Calculations on a (0001) film of Ni (t ≈ 8 Å, outermost Ni atoms replaced with Cu) with LDA yield a net spin moment of 0.2 μB per atom.
With LDA, we obtain for the (0001) surface plane of Pt2Ni intermetallic (P-3m1) (6.5 Å thin film) a net spin moment of 0.5 μB per atom.
Calculations on FeCo2NiPd4 intermetallic (Pm) with vdW-DF-cx yield a net spin moment of 1.1 μB per atom.
Calculations on the (110) surface plane of CoCu3 intermetallic (P4/mmm) (5.2 Å thin film) with GGA-PBEsol yield a net spin moment of 0.4 μB per atom.
With GGA-PBE, we obtain for the (100) surface plane of potassium manganese phosphide (KMnP) (P4/nmm) (3.8 Å thin film) (remark: not the ground state) a net spin moment of 1.1 μB per atom.
Calculations on the (110) surface plane of B2 CoFe (5.9 Å thin film) with GGA-PBEsol yield a net spin moment of 2.2 μB per atom.
Calculations on RhCoNiAl3 intermetallic (Immm) with LDA yield a net spin moment of 0.0 μB per atom.
With PBE0, we obtain for a sheet of tolbachite (CuCl2) (1L) a net spin moment of 0.3 μB per atom.
With PBE+D3(BJ), we obtain for a sheet of cobalt nickel oxide (CoNiO4) (P2/m) (1L) a net spin moment of 0.2 μB per atom.
With GGA-PBE, we obtain for FeAl (Pm-3m) a net spin moment of 0.4 μB per atom.
Calculations on the (001) surface plane of B20 MnSi (P2_13) (8.9 Å thin film) with GGA-PBEsol yield a net spin moment of 0.8 μB per atom.
As measured, FeB (Pnma) has a saturation moment per atom of 0.56 μB (extrapolated to 0 K). Calculations on B27 FeB with GGA-PBEsol yield a net spin moment of 0.6 μB per atom.
With WC, we obtain for the (110) surface plane of L10 NiPt (9.5 Å thin film) a net spin moment of 0.6 μB per atom.
Calculations on the (010) surface plane of TiTaCoAl3 intermetallic (Amm2) (7.5 Å thin film) with GGA-PBEsol yield a net spin moment of 0.0 μB per atom.
With GGA-PBE, we obtain for the (010) surface of TaTiO4 (Cmmm) (13.6 Å film) a net spin moment of 0.1 μB per atom.
With r²SCAN, we obtain for PtPd2Ni intermetallic (R3m) (remark: doubtful) a net spin moment of 0.4 μB per atom.
In experiments on VCo2Sn (Fm-3m), the saturation moment per atom is 0.3 μB (L2_1). With PW91, we obtain for L21 VCo2Sn a net spin moment of 0.7 μB per atom.
With GGA-PBEsol, we obtain for the (110) surface of Fe3Co2Ni (P4/mmm) (4.1 Å film) a net spin moment of 2.1 μB per atom.
Calculations on FeSb (P63/mmc) with GGA-PBE yield a net spin moment of 0.6 μB per atom.
With GGA-PBE, we obtain for CoNb2O6 (C2/m) a net spin moment of 0.3 μB per atom.
Calculations on a (100) film of CoAl (about 8 Å thick (on the ordered crystal's own axes)) with GGA-PBE yield a net spin moment of 0.3 μB per atom.
Calculations on the (010) surface plane of Fe3CoPdNi intermetallic (Cm) (7.2 Å thin film) with r²SCAN yield a net spin moment of 2.0 μB per atom.
With r²SCAN, we obtain for the (110) surface plane of Fe3Sn intermetallic (Fm-3m) (4.2 Å thin film) a net spin moment of 2.1 μB per atom.
Calculations on hafnium vanadium oxide (Hf3VO8) (C2/m) with AM05 yield a net spin moment of 0.1 μB per atom.
Experiment gives Co2FeSi (Fm-3m) a saturation moment per atom of 1.482 μB (powder, 4.2 K, SQUID magnetometry). Calculations on Co2FeSi (Fm-3m) with GGA-PBE yield a net spin moment of 1.3 μB per atom.
Calculations on the (0001) surface plane of CoNi3 intermetallic (P6_3/mmc) (8.0 Å thin film) with WC yield a net spin moment of 0.9 μB per atom.
Calculations on the (11-20) surface plane of FeMo2 intermetallic (P-3m1) (4.3 Å thin film) with PW91 yield a net spin moment of 0.8 μB per atom.
Calculations on the (001) surface plane of yttrium chromium oxide (YCrO3) (Pnma) (7.8 Å thin film) with LDA (remark: not the ground state) yield a net spin moment of 0.6 μB per atom.
With GGA-PBE, we obtain for the (10-10) surface of PtFe (R-3m) (3.9 Å film) a net spin moment of 1.8 μB per atom.
Calculations on the (010) surface plane of RuCoNi intermetallic (P2_1/m) (3.8 Å thin film) with vdW-DF yield a net spin moment of 0.7 μB per atom.
With r²SCAN, we obtain for titanium zirconium vanadium oxide (Ti2ZrVO8) (C222) a net spin moment of 0.1 μB per atom.
As measured, Co (P63/mmc) has a saturation moment per atom of 1.715 μB (hcp, 0 K). With GGA-PBE, we obtain for hcp Co (P6_3/mmc) a net spin moment of 1.6 μB per atom.